Computed values

At the r2SCAN level, In₂O₇Tl₂V₂ [P-3m1, No. 164] shows a maximum spin magnetic moment on a single atom of 0.000 Bohr magnetons.
At the rev-vdW-DF2 level, MnNiP₂S₆ [C2, No. 5] shows a maximum spin magnetic moment on a single atom of 4.062 Bohr magnetons.
At the HSE06 level, hexagonal gadolinium oxide (+2% biaxial strain parallel to (0001)) shows a maximum spin magnetic moment on a single atom of 6.846 Bohr magnetons.
At the r2SCAN level, HfVO4 [P-4m2] shows a maximum spin magnetic moment on a single atom of 1.100 Bohr magnetons.
According to PBE, Ca₂CoO₇Si₂ [P-42₁m, No. 113] (FM spin arrangement) has a maximum spin magnetic moment on a single atom of 2.385 Bohr magnetons. As measured, Ca2CoO7Si2 (P-421m) has an ordered moment of 3.1 μB (for Co, give or take 0.2, at 2 K, by neutron diffraction, on a single crystal).
According to PBE+U, Cr₈MgO₁₆Zn₃ [Cm, No. 8] has a maximum spin magnetic moment on a single atom of 2.930 Bohr magnetons.
According to LAK, CuF₆Li₃ [Pna2₁, No. 33] has a maximum spin magnetic moment on a single atom of 1.183 Bohr magnetons.
At the HSE06 level, MnO₆Sr₂Ti [P4/mmm, No. 123] (remark: not the ground state) shows a maximum spin magnetic moment on a single atom of 2.769 Bohr magnetons.
According to rev-vdW-DF2, Mo₃Se₅Te₃V [P3m1, No. 156] has a maximum spin magnetic moment on a single atom of 0.794 Bohr magnetons.
According to r2SCAN, K2In2V2O7 [P1] has a maximum spin magnetic moment on a single atom of 1.850 Bohr magnetons.
At the HSE06+D3(BJ) level, NbO₄V [P2₁, No. 4] shows a maximum spin magnetic moment on a single atom of 1.532 Bohr magnetons.
According to PBE, B₂Fe₅Ta₃ [P4/mbm, No. 127] has a maximum spin magnetic moment on a single atom of 0.340 Bohr magnetons.